Computed values

formula; symmetry; case; functional; result; lab value
NaCl-type KBr; -; -; SCAN; hole eff. mass (directional harmonic avg.) 1.372 mₑ; -
As2Se3; C2/m; -; PET-MAD-S 1.6+D3(BJ) (machine-learned potential); lowest zone-centre optic mode frequency (negative when imaginary) 45.18 1/cm; -
MoVS4; P-6m2; +3% biaxial strain in the (0001) plane, other dimensions held; LDA; net magnetization 0.10 μB/atom; -
rutile-type MgH₂; -; at 4 GPa; PBE+D4; calculated direct band gap 4.839 eV; -
CuZnO₂; P4̄m2, #115; +3% biaxial strain in the (001) plane; PET-OMat-S (machine-learned potential); atomic volume 12.0 Å^3/atom; -
Ga₂TeS; P4/mmm, #123; at 1 GPa; PBE; "electronic density of states near the Fermi level (within about 0.2 eV) 0.335 states/eV per atom; average electron speed at the Fermi level 9.076 10⁵ m/s"; -
CoMoSi₂; P4/mmm, #123; -; PET-OMat-S (machine-learned potential); "isotropic shear modulus μ (Hill approximation) 73.81 GPa; Hill-averaged Young's modulus 197.1 GPa; Hill-averaged Poisson ratio 0.335; polycrystalline longitudinal elastic wave velocity v_l 6.528 km/s; v_t (polycrystal) 3.249 km/s; Debye characteristic temperature from elastic data 467.3 K"; -
InSb; -; -; PBE; "isotropic shear modulus μ (Hill approximation) 19.00 GPa; Hill-averaged Young's modulus 48.61 GPa; stiffness matrix element C11 53.89 GPa; stiffness matrix element C12 28.12 GPa; stiffness matrix element C44 24.65 GPa; Hill-averaged Poisson ratio 0.279"; shear modulus 24.2 GPa (zincblende, isotropic polycrystal average), Young's modulus 61.9 GPa (zincblende, isotropic polycrystal average), C11 66.7 GPa (300 K), C12 36.7 GPa (ZnS type, single crystal, adiabatic), C44 30.2 GPa (ZnS type, single crystal, adiabatic), Poisson's ratio 0.298 (isotropic average of measured elastic constants)